First-principles data

- orthorhombic NaSiGe5 [Cmc21, orthorhombic]: DFT (r2SCAN) volume 21.4 A^3/atom
- hexagonal Sr-Ag-In compound SrAgIn(10-10) surface [P-62m, hexagonal], 6.7 Å thick film: DFT-PBEsol calculated band gap Eg 0.00 eV
- rhombohedral Ag-Al compound Ag5Al2(10-11) surface [R-3m, rhombohedral], 12.5 Å thick film: DFT-PBEsol near-Fermi-level density of states (DOS, window half-width ≈ 0.2 eV) 0.320 states/eV per atom
- hexagonal La5Sn3Br (lanthanum tin bromide) [P63/mcm, hexagonal], neutral vacant lanthanum site (7-fold site), 36-atom simulation cell, with respect to the elemental phases: DFT-PBEsol energy of formation 2.37 eV
- L10 PdCd: DFT (r2SCAN) enthalpy of formation -0.44 eV atom⁻¹
- trigonal Sr3VSi2O8 [P-3m1, trigonal]: r2SCAN+D3(BJ) highest spin moment of any atom 2.196 μ_B
- Os-Al compound OsAl, (110) thin film, slab thickness of about 11 Å: DFT-PBEsol near-Fermi-level density of states (DOS, window half-width ≈ 0.2 eV) 0.891 states/eV per atom
- sillimanite (Al2SiO5), manganese substituting for aluminum (6-fold site), 1 of 8 replaced: PBEsol+DMFT largest long-lived d-shell local moment in the paramagnetic state 3.910 μ_B, largest unscreened (instantaneous) d-shell local moment 3.983 μ_B
- tetragonal Ni6SbTe2(100) surface [I4mm, tetragonal], 7.5 Å thick film: DFT (r2SCAN) near-Fermi-level density of states (DOS, window half-width ≈ 0.2 eV) 0.849 states/eV per atom
- monoclinic ordered Cd0.6Zn0.4S [C2, monoclinic], phosphorus substituting for sulfur (site 2 of 3), 10% P-doped: DD-r2SCANH (remark: doubtful: the moment doesn't fit the electron count, so bands are partly filled on this k-mesh) calculated largest gap near EF 1.948 eV, calculated energy gap between occupied and unoccupied states 0.000 eV, net spin magnetic moment per cell 0.500 μ_B, highest spin moment of any atom 0.126 μ_B
- monoclinic LaY2Lu3O9 (lanthanum yttrium lutetium oxide) [Cm, monoclinic], neutral lutetium antisite on the yttrium site (site 1 of 2), supercell of 30 atoms: optB88-vdW calculated largest gap near EF 3.700 eV, calculated energy gap between occupied and unoccupied states 3.700 eV
- rhombohedral Ti2Cr2CN3(11-20) surface [R-3m, rhombohedral], 5.9 Å thick film: hybrid DFT (HSE06) near-Fermi-level density of states (DOS, window half-width ≈ 0.2 eV) 0.169 states/eV per atom, near-EF spin polarization -16.46 %, highest spin moment of any atom 2.256 μ_B
- hexagonal Sc-Rh-In compound Sc3Rh2In3 [P-62m, hexagonal], tin substituting for indium, 1 of 9 replaced: rev-vdW-DF2 near-Fermi-level density of states (DOS, window half-width ≈ 0.4 eV) 0.622 states/eV per atom
- Mo3Ni2N [P4132], neutral N vacancy, 24-atom cell: r2SCAN+SOC near-Fermi-level density of states (DOS, window half-width ≈ 0.4 eV) 0.746 states/eV per atom
- tetragonal LaInO (lanthanum indium oxide) [P4/nmm, tetragonal], (100)-oriented surface, 8.1 Å thick film: hybrid DFT (HSE06) workfunction 2.83 eV
- GaAl2N3 [C2/m]: PBE0 calculated largest gap near EF 5.047 eV, calculated energy gap between occupied and unoccupied states 5.047 eV [experiment: GaAl2N3 (alloy, P63mc): band gap = 4.87 eV (film, optical transmittance and reflectance)]
- tetragonal Sc-Zr-Ag compound Sc4ZrAg5(101) surface [P4/mmm, tetragonal], 9.9 Å thick film: SCAN+rVV10 near-Fermi-level density of states (DOS, window half-width ≈ 0.2 eV) 0.948 states/eV per atom
- AuCu3-type USn3(111) surface, 7.9 Å thick film: DFT (LDA) (remark: not the ground state; doubtful) workfunction 4.17 eV
- monoclinic Sr-Cu compound SrCu12 [C2/m, monoclinic]: DFT-PBEsol near-Fermi-level density of states (DOS, window half-width ≈ 0.4 eV) 0.327 states/eV per atom
- ZrCoPt2 [I4/mmm], (100) surface, 5.8 Å film: DFT-PBEsol workfunction 4.53 eV
- tetragonal MnGaGe (manganese gallium germanide) [P4/nmm, tetragonal], lead substituting for germanium, 25% Pb-doped: PBEsol+DMFT largest long-lived d-shell local moment in the paramagnetic state 2.886 μ_B, largest unscreened (instantaneous) d-shell local moment 3.218 μ_B
- tetragonal Sc-W-Rh compound Sc2WRh9 [P4/mmm, tetragonal], cadmium substituting for scandium, 1 of 8 replaced: DFT (r2SCAN) near-Fermi-level density of states (DOS, window half-width ≈ 0.4 eV) 0.801 states/eV per atom
- tetragonal Pt-Au compound PtAu(100) surface [P4/nmm, tetragonal], 11.2 Å thick film: DFT-PBEsol specific surface energy 1.70 J/m²
- rhombohedral SrIn2P2 (strontium indium phosphide) [R-3m, rhombohedral], tin substituting for phosphorus, 1 of 14 replaced: vdW-DF-cx (remark: doubtful: it includes the strain energy of another functional's geometry) ΔE_sub 1.40 eV